First-principles data

| Crystal | Symmetry | System | Method | Remark | Result | expt. |
|---|---|---|---|---|---|---|
| BaPbAu₂As₂ | P3̄m1 | (112̄0) in-plane biaxial strain of +1.6% | PET-OMAD-S (machine-learned potential) | - | E(ε) − E(0) 3.584 meV atom⁻¹; mean in-plane normal stress in the tension-positive convention 1.424 GPa | - |
| Bi₂Sb₂STe₅ | R3m | under uniaxial strain of -1% in the [112̄0] direction | r2SCAN+D3(BJ) | - | cell volume per atom 32.0 Å3/atom | - |
| LaSb | P4/mmm | - | PBEsol | - | C44 5.90 GPa; Poisson's ratio (Hill) 0.356 | - |
| WCr₄ | I4/m | - | PBEsol+DMFT | - | maximum dynamically screened moment of a d shell in the paramagnetic state 0.117 Bohr magnetons; largest instantaneous d-electron local moment 1.922 Bohr magnetons; m*/m_band 1.222 | - |
| BaAu2SiSe4 | I222 | - | r2SCAN | - | calculated direct band gap 1.390 eV | - |
| Pb₃SeTe₂ | Immm | - | r2SCAN0 | - | calculated direct band gap 1.657 eV | - |
| TaPd3 | Pmmn | on the lattice of TaNi3 | PET-OMat-S (machine-learned potential) | - | G_Hill 194.6 GPa; Hill-averaged Young's modulus 527.1 GPa; Poisson's ratio (Hill) 0.354; polycrystalline longitudinal sound velocity 7.144 km s⁻¹; polycrystalline transverse sound velocity 3.393 km s⁻¹; elastic Debye temperature θD 492.5 K | - |
| Au₂Sn₃Pb | P4₂/mcm | - | GAM | - | energy relative to the ordered Pn3̄m structure -7.045 meV atom⁻¹ | - |
| Mg₂PtO₄ | Cmmm | - | PBEsol | - | lowest zone-centre optic mode frequency (negative when imaginary) 153.5 cm-1; average high-frequency dielectric constant 4.338; static refractive index n(0) averaged over directions 2.083 | - |
| Li₂AuSb | F4̄3m | under uniaxial strain of -0.75% in the [110] direction | PBEsol | - | cell volume per atom 17.2 Å3/atom | unstrained Li2AuSb (F-43m): volume = 16.71 Å³/atom (diffraction) |
| InGa₄P₂N₂Sb | Cm | at 5 GPa | r2SCAN | - | N(E) within ~0.2 eV of EF 0.102 states/eV per atom | - |
| SrPbV₂O₈ | P3̄ | - | PBEsol | doubtful | CBM effective mass 5.57 mₑ | - |
| Li2O | Pnma | -3% biaxial strain in the (100) plane | HSE06 | - | d_max from Li to its first coordination shell 2.087 Å; strain perpendicular to the (100) plane 1.130 % | - |
| CoPt₂Pd₂ | I4/mmm | at 15 GPa | PBEsol+DMFT | - | maximum dynamically screened moment of a d shell in the paramagnetic state 1.144 Bohr magnetons; largest instantaneous d-electron local moment 1.740 Bohr magnetons; m*/m_band 1.840 | - |
| Ba₂CaAu | Pmmn | - | LAK | doubtful: it includes the strain energy of another functional's geometry | formation energy per atom -0.40 eV atom⁻¹ | - |
| ZrMnPt₂ | I4̄m2 | all spins aligned parallel | LDA | - | cell volume per atom 15.4 Å3/atom | - |